At the hybrid DFT (HSE06) level, SrTe₂O₇ [P3₁] shows a computed least direct gap of 1.86 eV.

According to hybrid DFT (HSE06), NaSrCaSiO₄F [Ima2] has a computed least direct gap of 7.00 eV.

According to hybrid DFT (HSE06), beta-NaFeO2-type CdGeN₂ has a computed least direct gap of 2.24 eV and a computed band gap with spin-orbit coupling of 2.24 eV.

According to hybrid DFT (HSE06), SrZrSe₃ [Pnma] has a computed least direct gap of 0.82 eV, a computed band gap with spin-orbit coupling of 0.76 eV, a density of 5.29 g/cm³ and an energy above competing phases of 25 meV/atom.

According to hybrid DFT (HSE06), Zn₂Be₃Ge₂Si₃N₁₀ [Pmc2₁] has a computed least direct gap of 4.45 eV, a density of 4.65 g/cm³ and an energy above competing phases of 51 meV/atom.

At the HSEsol level, Ba₈Bi₈AtCl₃₉ [P1] shows a computed least direct gap of 3.17 eV, a density of 3.87 g/cm³ and an energy above competing phases of 72 meV/atom.

According to hybrid DFT (HSE06), HfZr3O8 [P-1] has a computed least direct gap of 5.35 eV.

At the hybrid DFT (HSE06) level, HfSb₂S₅ [R3̄m] shows a computed least direct gap of 1.17 eV and a computed band gap with spin-orbit coupling of 0.83 eV.

According to hybrid DFT (HSE06), Zr3SnO8 [P-43m] has a computed least direct gap of 5.83 eV.

According to hybrid DFT (HSE06), Tl₂Ba₃Mo₃Re₂O₂₀ [I4₁/a] has a computed least direct gap of 3.79 eV.

At the HSE06+D3 level, SeS [P3₂21] shows a computed least direct gap of 2.66 eV, a computed band gap with spin-orbit coupling of 2.23 eV, a density of 3.72 g/cm³ and an energy above competing phases of 54 meV/atom. Experiment gives SeS (phase not stated) a density of 3.2 g/cm³.

At the hybrid DFT (HSE06) level, Na₄RuH₆ [P4/mnc] shows a computed least direct gap of 3.43 eV.

According to hybrid DFT (HSE06), LaO(NO₃) [R32] has a computed least direct gap of 3.28 eV and a computed band gap with spin-orbit coupling of 3.18 eV.

According to hybrid DFT (HSE06), Te₃SO₁₂ [P1̄] has a computed least direct gap of 2.11 eV.

At the hybrid DFT (HSE06) level, Y₂HfS₅ [Pnma] shows a computed least direct gap of 2.05 eV and a computed band gap with spin-orbit coupling of 2.02 eV.

At the hybrid DFT (HSE06) level, ZnCr2O5 [Cmcm] shows a computed least direct gap of 2.69 eV, a density of 4.83 g/cm³ and an energy above competing phases of 171 meV/atom.

At the hybrid DFT (HSE06) level, In₂GaTe₃ [P3̄m1] shows a computed least direct gap of 0.85 eV and a computed band gap with spin-orbit coupling of 0.74 eV.

According to hybrid DFT (HSE06), InAlP₂ [I4̄2d] has a computed least direct gap of 2.35 eV, a density of 3.70 g/cm³ and an energy above competing phases of 2 meV/atom. In experiments on Al0.5In0.5P (alloy, F-43m), the smallest direct gap is 2.69 eV (film, 5 K).

According to hybrid DFT (HSE06), BaPbBiSbO6 [P21] has a computed least direct gap of 3.56 eV and a computed band gap with spin-orbit coupling of 2.75 eV.

At the hybrid DFT (HSE06) level, LiHg₂InTe₄ [I4̄] shows a computed least direct gap of 1.20 eV and a computed band gap with spin-orbit coupling of 0.90 eV.

At the DFT (r2SCAN) level, Zn2Ga2S5 [C2] shows a computed least direct gap of 2.32 eV.

At the r2SCANh level, monoclinic SrAl₂O₄ shows a computed least direct gap of 5.89 eV, a density of 3.59 g/cm³ and an energy above competing phases of -7 meV/atom. In the lab, it shows an optical gap of 6.5 eV (onset of fundamental absorption in VUV spectra).

At the hybrid DFT (HSE06) level, MgRuSi [Fdd2] shows a computed least direct gap of 1.38 eV and a computed band gap with spin-orbit coupling of 0.69 eV.

According to hybrid DFT (HSE06), MgBeS₂ [I4̄2d] has a computed least direct gap of 4.16 eV, a density of 2.24 g/cm³ and an energy above competing phases of 59 meV/atom.